formula	space group	case	measured	theory	remark	result
GeSc₂Se₂Te₂	-	isolated sheet	-	GGA-PBEsol	without LO-TO splitting	highest Γ-point phonon frequency 272 cm⁻¹
orthorhombic tin monoselenide	Pnma, #62	+1.2% shear strain between [001] and [100]	unstrained SnSe (orthorhombic GeS type, Pnma): band gap 0.9 eV	HSE06@PBE	doubtful: the step to a band edge, which was taken from another method's bands, may not hold here	theoretical bandgap energy 1.3 eV
In₄PAsSb₂	P3m1, #156	-	-	GGA-PBEsol	doubtful	arithmetic mean of the Voigt and Reuss shear moduli 16.92 GPa; aggregate Young's modulus Y (VRH) 45.57 GPa; elastic constant C11 69.77 GPa; elastic constant C12 48.16 GPa; elastic constant C13 27.77 GPa; elastic constant C33 97.74 GPa
CdHg2S3	Imm2	-	-	MACE-MPA-0 (machine-learned potential)	-	lowest optical-branch frequency at the BZ center (negative for an imaginary mode) 27.21 cm⁻¹
strontium hafnate	Imma, #74	-	SrHfO3 (cubic perovskite, Pm-3m): band gap 6.1 eV	PBE0@PBE	-	theoretical bandgap energy 6.5 eV
KCuVN₂	P4̄m2, #115	-0.5% biaxial strain in the (001) plane	-	DFT-LDA	-	density of states within about 0.2 eV of the Fermi energy 0.474 states/eV per atom
La₂AuAl₃Si₃	Amm2, #38	at 1 GPa	-	GGA-PBEsol	-	lattice constant a 4.098 Å; unit-cell parameter b 3.980 Å; length of lattice vector c 23.27 Å; density ρ 5.599 g/cm³; avg. NN distance r_NN 2.608 Å; average Al-site bond length (first coordination sphere) 2.724 Å
indium monoselenide	-	isolated sheet, +4% uniaxial strain along a shortest lattice vector, other dimensions held	-	GGA-PBEsol	-	valence band maximum below the vacuum level 5.4 eV
perovskite potassium zinc fluoride	Pm3̄m, #221	+1% uniaxial strain along [001]	-	GGA-PBE	-	conduction-band effective mass 0.45 m₀
Sc₂TaNbO₈	P2, #3	-2.4% uniaxial strain along [100]	-	DFT-LDA	-	energy difference ΔE with respect to the unstrained lattice 2.870 meV per atom; uniaxial stress σ (positive in tension) -3.313 GPa
GeSi₂O₆	C2, #5	+2.4% uniaxial strain along [001]	-	GGA-PBEsol	-	energy difference ΔE with respect to the unstrained lattice 1.802 meV per atom; uniaxial stress σ (positive in tension) 2.116 GPa
TiNiSi	F4̄3m, #216	-3.6% biaxial strain in the (110) plane	unstrained TiNiSi (Pnma): volume 13.19 Å³/atom (diffraction)	DFT-LDA	-	mean atomic volume 13 A^3/atom
B2 AgZn	-	-	-	r²SCAN	without LO-TO splitting	highest Γ-point phonon frequency 156 cm⁻¹
Na₂CoNiO₄	P3̄m1, #164	-	-	GGA-PBEsol	-	density of states within about 0.2 eV of the Fermi energy 0.405 states/eV per atom; spin polarisation near the Fermi level 73.77 %; largest single-site spin moment (m_max) 0.772 μB
VOBr	-	sheet, +2% uniaxial strain along a shortest lattice vector	-	GGA-PBEsol	-	total magnetic moment per atom 0.7 μ_B/atom
PbFI	P4/nmm	-	-	HSE06@PBE	-	theoretical bandgap energy 2.7 eV
wurtzite zinc oxide	P6₃mc, #186	-	static permittivity 8.5 (300 K)	GGA-PBEsol	doubtful	ε_s 11
Mn2AlB2 MAB phase	Cmmm	no spin	-	r²SCAN	doubtful: it includes the strain energy of another functional's geometry	energy relative to the FM-initialized state 21.74 meV per Mn atom
RbMnSb	P4/nmm, #129	-	-	r²SCAN	-	polycrystalline transverse sound velocity 1.834 km/s; elastic-constant Debye temperature T_D 190.6 K
lanthana	P6/mmm, #191	-1% biaxial strain in the (0001) plane	unstrained La2O3 (Ia-3): volume 18.62 Å³/atom (diffraction)	GGA-PBEsol	-	mean atomic volume 22 A^3/atom
Ni₂BiBr	P6̄m2, #187	at 10 GPa	-	GGA-PBE	-	density of states within about 0.2 eV of the Fermi energy 0.383 states/eV per atom; ⟨v_F⟩ 5.171 10⁵ m/s
marcasite-type chromium diantimonide	-	on the lattice of NiSb2	unstrained CrSb2 (I4/mcm): saturation moment per atom 0.4 μB (saturation moment)	GGA-PBEsol	-	total magnetic moment per atom 0.9 μ_B/atom
Ga₃AlP₃As	Amm2, #38	+2.4% uniaxial strain along [100], other dimensions held	-	PBE0@PBE	-	theoretical bandgap energy 2.5 eV
selenium	P3₁21, #152	-2.4% biaxial strain in the (0001) plane, other dimensions held	-	PBE+D3(BJ)	-	avg. NN distance r_NN 2.453 Å; shortest Se nearest-neighbour distance 2.453 Å; longest Se bond length in the first coordination shell 2.453 Å